When CaAsSe₃ [P2₁/c] is calculated with HSE06, the calculated VBM–CBM gap is 2.29 eV.
We ran r2SCAN on GdCoGe [Pnma] and found that its calculated VBM–CBM gap is 0.00 eV.
We ran HSE06 on MnF5 [Pbcm] and found that its calculated VBM–CBM gap is 2.22 eV.
When La₂PdZn₃ [Pmm2] is calculated with r2SCAN, the calculated VBM–CBM gap is 0.00 eV.
We ran HSE06 on BaZrSe₂S [P4/mmm] and found that its calculated VBM–CBM gap is 0.82 eV.
We ran HSE06 on C₄H₁₀N₄O₂ [P1̄] and found that its calculated VBM–CBM gap is 6.38 eV.
We ran HSE06 on TlMgAuSe2 [P2/c] and found that its calculated VBM–CBM gap is 1.81 eV.
We ran HSE06 on AgAuHF₆ [P1] and found that its calculated VBM–CBM gap is 2.60 eV.
When SrAs2O4 [C2/m] is calculated with HSE06, the calculated VBM–CBM gap is 4.94 eV.
We ran HSE06 on Cu2CdGeSe2S2 [C2] and found that its calculated VBM–CBM gap is 1.20 eV.
When C₁₆H₁₅N₃ [P1̄] is calculated with HSE06, the calculated VBM–CBM gap is 3.03 eV.
When Ca4Y2Al7Cr2SiO24 [P1] is calculated with r2SCAN+U, the calculated VBM–CBM gap is 0.36 eV.
When Sr₂CdPtO₆ [P2₁/c] is calculated with r2SCAN, the calculated VBM–CBM gap is 0.00 eV.
We ran r2SCAN on La₆Rh₂In [C2/m] and found that its calculated VBM–CBM gap is 0.00 eV.
When BaScBS₄ [P2₁/m] is calculated with HSE06, the calculated VBM–CBM gap is 2.39 eV.
When orthorhombic perovskite FeTiO₃ is calculated with HSE06, the calculated VBM–CBM gap is 2.00 eV.
When Ba₂CaAsO₆ [Fm3̄m] is calculated with r2SCAN, the calculated VBM–CBM gap is 0.00 eV.
We ran HSE06 on NiMn₂Se₃ [P2₁/m] and found that its calculated VBM–CBM gap is 0.00 eV.
When Na₄Ce₃SnS₈ [R3̄m] is calculated with r2SCAN, the calculated VBM–CBM gap is 0.00 eV.
We ran HSE06 on NaCeMoO₄ [Imma] and found that its calculated VBM–CBM gap is 1.94 eV.
We ran HSE06 on Cs3Fe2F9 [P63/mmc] and found that its calculated VBM–CBM gap is 5.31 eV.
We ran r2SCAN on VPdSi [Pnma] and found that its calculated VBM–CBM gap is 0.00 eV.
We ran r2SCAN on NbRhIrZn [I4̄m2] and found that its calculated VBM–CBM gap is 0.00 eV.
We ran r2SCAN+rVV10 on Bi₂Te₂Se [P2₁/m] and found that its calculated VBM–CBM gap is 0.43 eV. As measured, Bi2Te2Se (kawazulite, rhombohedral tetradymite-type, R-3m) has a band gap of 0.3 eV (single crystal, 295 K, infrared reflectance with Kramers-Kronig analysis).